DFT results

GFN1-xTB (tight binding) run on InAl₂PAs₂ in I-4m2, tetragonal, +0.75% biaxial strain in the (001) plane finished: volume = 23.4 Å³ per atom
DFT (r2SCAN) run on delafossite LaCuO2 in R-3m finished: volume = 18.1 Å³ per atom [experimental value: volume = 18.10 Å³/atom (diffraction)]
SevenNet-l3i5 (machine-learned potential) run on gray tin (Sn), -1.2% biaxial strain in the (111) plane finished: volume = 36.5 Å³ per atom [experimental value: unstrained Sn (Fd-3m): volume = 34.19 Å³/atom (diffraction)]
DFT (PBEsol) run on 3C-Ag finished: volume = 16.6 Å³ per atom [experimental value: volume = 17.05 Å³/atom (293 K, diffraction)]
DFT (PBEsol) run on TaAl in P4/mmm, tetragonal finished: volume = 16.4 Å³ per atom
PET-OMAD-S (machine-learned potential) run on BGaAs₂ in P-4m2, tetragonal finished: volume = 17.8 Å³ per atom
DFT (r2SCAN) run on VP₂ in P6/mmm, hexagonal finished: volume = 12.9 Å³ per atom
DFT (r2SCAN) run on SnSi₃ in R3m, rhombohedral finished: volume = 23.5 Å³ per atom
DFT (PBE) run on Cd₂STe in P-4m2, tetragonal, -0.75% biaxial strain in the (001) plane finished: volume = 31.2 Å³ per atom
DFT (r2SCAN) run on HfZr₂TiN₄ in P4/mmm, tetragonal finished: volume = 11.4 Å³ per atom
DFT (PBEsol) run on wurtzite InN in P6₃mc, hexagonal, at 1.5 GPa finished: volume = 15.3 Å³ per atom [experimental value: InN (P63mc) at ambient pressure: volume = 15.39 Å³/atom (diffraction)]
PET-OMAD-S (machine-learned potential) run on Cu3Au-type Pt₃Zn finished: volume = 14.5 Å³ per atom [experimental value: volume = 14.75 Å³/atom (diffraction)]